When fluorite-type NiSi2 (at 8 GPa) is calculated with PET-OMAD-S (machine-learned potential), the average volume per atom is 12 A^3/atom. As measured, NiSi2 (Fm-3m) at ambient pressure has a volume of 13.17 Å³/atom (diffraction).